DFT results

According to MACE-MPA-0 (machine-learned potential), TiNbMoSi6 [P2, No. 3] has a shear modulus (VRH average) of 145.2 GPa, a VRH-averaged elastic modulus E of 356.5 GPa, an isotropic Poisson ratio (VRH) of 0.228, a longitudinal sound speed in the polycrystalline material of 8.808 km/s, a polycrystalline shear wave velocity of 5.229 km/s and a Debye temperature from elastic wave velocities of 713.9 K.

According to GGA-PBE, Pb2SnZr3O9 [P4/mmm] has a crystallographic density Dx of 7.192 g/cm³, a mean NN distance of 2.263 Å, a lattice parameter a of 4.183 Å, a unit-cell parameter c of 12.55 Å and an avg. NN distance at the Zr site (6 neighbors) of 2.091 Å.

At the GGA-PBEsol level, NaCu3S2 [C2/m, No. 12] shows a mean atomic volume of 15.9 A^3/atom.

At the r²SCAN level, Ca3Pb [Pm-3m, No. 221] (biaxial ε∥ = -2%, (110) plane) shows a crystallographic density Dx of 4.378 g/cm³, a mean NN distance of 3.497 Å, a minimum first-shell coordination distance d_min of Ca of 3.497 Å, a longest Ca–X distance (X = first-shell neighbor) of 3.590 Å and a (110) out-of-plane strain of 0.615 %.

At the PET-OMat-S (machine-learned potential) level, zirconium orthogermanate (ZrGeO4) [Cmmm, No. 65] shows a bulk modulus B0 of 196 GPa. Measurements on ZrGeO4 (I41/a) find a bulk modulus of 238 GPa (high-pressure angle-dispersive powder X-ray diffraction).

According to PET-OMAD-S (machine-learned potential), 6H-SiC [P63mc] (started as P63mc (form 2)) has a relative total energy (R3m phase taken as zero) of -0.42 meV per atom.

At the GGA-PBEsol level, ZrMoN2 [P-6m2, No. 187] (biaxial ε∥ = +0.5%, (0001) plane) shows a (0001) out-of-plane strain of -0.270 %.

At the GGA-PBEsol level, Co4SiGe3 [R3, No. 146] (remark: without LO-TO splitting) shows a maximum zone-center phonon frequency (no LO-TO splitting) of 397 1/cm.

According to HSE, Zr5SSe9 [P3m1, No. 156] has a theoretical Eg^dir of 1.529 eV.

At the GGA-PBE level, ZrNbN2 [P4/mmm, No. 123] (-3% [110] uniaxial strain, lateral dimensions fixed) shows a mean NN distance of 2.186 Å, a minimum first-shell coordination distance d_min of Zr of 2.186 Å and a longest Zr–X distance (X = first-shell neighbor) of 2.254 Å.

At the CHGNet 0.3.0 (machine-learned potential) level, Ba2YTaO6 [Fm-3m] shows a mean atomic volume of 15.6 A^3/atom.

According to GGA-PBEsol, rutile-type tungsten(IV) oxide (remark: without LO-TO splitting) has a maximum zone-center phonon frequency (no LO-TO splitting) of 743 1/cm.

According to r²SCAN+rVV10, TaNbW2S4Se4 [P-6m2, No. 187] has a ΔEf of -0.95 eV/atom.

At the PET-OMAD-S (machine-learned potential) level, In4SbBi3 [Pmma, No. 51] (Pmma atomic arrangement with 25% mixed pairs) shows a ΔEf of -0.01 eV/atom.

At the GGA-PBEsol level, LiYAgP2 [Pmmm, No. 47] ([010] axis strained uniaxially by +1%) shows a near-Fermi-level density of states (DOS, window half-width ≈ 0.2 eV) of 0.375 states/eV per atom, a strain energy of 0.574 meV per atom and a uniaxial stress (+ tensile, − compressive) of 1.335 GPa.

At the CHGNet 0.3.0 (machine-learned potential) level, Cd2STe [P4/mmm, No. 123] shows a mean atomic volume of 25.5 A^3/atom.